IrSnTe4 (C2/m), +3% uniaxial strain along [001] by DFT (PBEsol) (remark: without LO-TO splitting) -> maximum zone-center phonon frequency (no LO-TO splitting) 169 1/cm
Ge1 In1 Zn1 (P4/nmm) by r2SCAN meta-GGA -> ΔE_f 0.20 eV per atom
CoAl3 (P63/mmc) by DFT (PBEsol) -> lowest optical phonon frequency at Γ (imaginary shown as negative) 121.9 1/cm
Ge3 O16 Sn1 Zn8 (Cm) by DFT (PBEsol) -> cell volume per atom 10.8 A^3/atom
K1 Nb1 Te2 (P6_3/mmc) by PET-OMat-S+D3(BJ) (machine-learned potential) -> G_Hill 28.81 GPa, E_VRH 72.67 GPa, C11 84.90 GPa, C12 38.44 GPa, C13 27.45 GPa, C33 99.88 GPa
Au1 Sb2 Sn1 (Cmmm) by HSE06 hybrid DFT -> density of states within about 0.2 eV of the Fermi energy 0.414 states/eV per atom, Fermi velocity averaged over the Fermi surface 9.872 10⁵ m/s
zinc(II) selenide (ZnSe) (P4_2/mnm) by r2SCAN meta-GGA -> calculated E_g 2.01 eV [experiment: ZnSe (phase not stated): band gap 2.82 eV (direct, low temperature)]
Ag3 Ba1 Ga1 (I4mm) by AM05 -> cell volume per atom 23.3 A^3/atom
B4 magnesium selenide, +1.5% biaxial strain in the (11-20) plane, other dimensions held by DFT (PBEsol) -> ΔE vs. the undeformed cell 3.718 meV atom⁻¹, average in-plane stress (σ_xx + σ_yy)/2 (tensile > 0) 1.479 GPa
C6 Ge5 Pb3 (Cm) by optB88-vdW (remark: doubtful: it includes the strain energy of another functional's geometry) -> ΔE_f 0.67 eV per atom
Cu1 Ni3 Sn2 (P6/mmm) by DFT (PBEsol) (remark: without LO-TO splitting) -> maximum zone-center phonon frequency (no LO-TO splitting) 282 1/cm
ordered Ta2Ge0.5Si0.5 (I422) by DFT (PBEsol) -> C33 321.5 GPa, C44 129.1 GPa, direction-averaged ω_p 3.397 eV, Drude plasma frequency for light polarized in the basal plane 3.155 eV, bare c-axis plasma frequency ω_p,c 3.836 eV, product of resistivity and electron mean free path, averaged over directions 17.08 10⁻¹⁶ Ω m²
perovskite KZnF3 (Pm-3m), +3% biaxial strain in the (001) plane by DFT (PBEsol) -> cell volume per atom 13.8 A^3/atom [experiment: unstrained KZnF3 (Pm-3m): volume 13.29 Å³/atom (diffraction)]
Ba1 Ga2 Ge1 Mn1 (P4/mmm), +2.4% biaxial strain in the (100) plane by r2SCAN meta-GGA -> calculated E_g 0.00 eV
Ba2BiNbO6 (R-3), +2% biaxial strain in the (0001) plane by r2SCAN meta-GGA -> ΔE vs. the undeformed cell 9.047 meV atom⁻¹, average in-plane stress (σ_xx + σ_yy)/2 (tensile > 0) 4.547 GPa
As1 Au2 Ca2 Sb1 (P3m1) by DFT (PBEsol) (remark: without LO-TO splitting) -> maximum zone-center phonon frequency (no LO-TO splitting) 212 1/cm
TiAu5 (Cmmm) by HSE06 hybrid DFT (remark: without LO-TO splitting) -> maximum zone-center phonon frequency (no LO-TO splitting) 205 1/cm
Ba1 Ca2 N8 Sr1 (P2) by r2SCAN meta-GGA -> cell volume per atom 14.8 A^3/atom
Cu4 In1 O8 Y3 (R-3m) by PET-OMAD-S (machine-learned potential) -> C44 21.84 GPa, maximum zone-centre vibrational frequency of the computational cell 664.1 1/cm, mixing energy relative to YCuO2 and InCuO2 in the R-3m structure 20.35 meV atom⁻¹, Hill-averaged Poisson ratio 0.354, polycrystalline longitudinal sound velocity 5.747 km s⁻¹, shear sound speed (polycrystalline) 2.733 km s⁻¹
Fe4 Hf1 Si3 (P4/mmm) by HSE06 hybrid DFT -> lowest optical phonon frequency at Γ (imaginary shown as negative) 179.8 1/cm
Cr3MnGa2 (P4mm) by vdW-DF2 -> ΔE_f 0.08 eV per atom
Cd1 Pb2 S3 (Immm) by DD-RSH-CAM -> calculated E_g 1.14 eV
TaNb3As2P2 (Cm) by HSE03+SOC -> cell volume per atom 16.5 A^3/atom
Mo1 S3 Se5 W3 (P3m1), -2% biaxial strain in the (0001) plane by OFR2 -> calculated lowest direct bandgap 1.282 eV
strontium hexafluorogermanate (SrGeF6) (Fm-3m) by HSE06 hybrid DFT (remark: without LO-TO splitting) -> maximum zone-center phonon frequency (no LO-TO splitting) 660 1/cm
ordered GeS0.5Te1.5 (Cm), +0.8% biaxial strain in the (001) plane by HISS (remark: doubtful: a label or description may not fit the structure that was computed) -> calculated lowest direct bandgap 1.120 eV
Hf1 S1 Se3 Sn1 (P3m1), at 2 GPa by HSE06+D3 -> ΔV/V_0 -6.852 %
Be1 Mg2 Se3 (Cc), on the lattice of Mg2BeS3 by HSE06 hybrid DFT -> calculated lowest direct bandgap 3.791 eV
Al6P2AsSb3 (P3m1), -1.5% biaxial strain in the (11-20) plane by optB88-vdW -> cell volume per atom 25.2 A^3/atom
aluminum antimonide (AlSb), at 1 GPa by DFT (PBEsol) -> cell volume per atom 28.8 A^3/atom [experiment: AlSb (F-43m) at ambient pressure: volume 28.86 Å³/atom (diffraction)]
tetracobalt nitride (Co4N) (Pm-3m), +2% uniaxial strain along [111] by r2SCAN meta-GGA -> cell length a 3.711 angstrom, ρ_calc 8.122 g/cm³, average nearest-neighbour interatomic distance 2.004 angstrom, minimum distance from Co to its nearest neighbors 1.855 angstrom, first-shell Co bond distance (max.) 2.648 angstrom, mean transverse strain ε_trans -0.756 % [experiment: unstrained Co4N (Pm-3m): a = 3.738 Å]
F6 Rh1 Zn1 (R-3) by DFT (PBEsol) -> lowest optical phonon frequency at Γ (imaginary shown as negative) 126.7 1/cm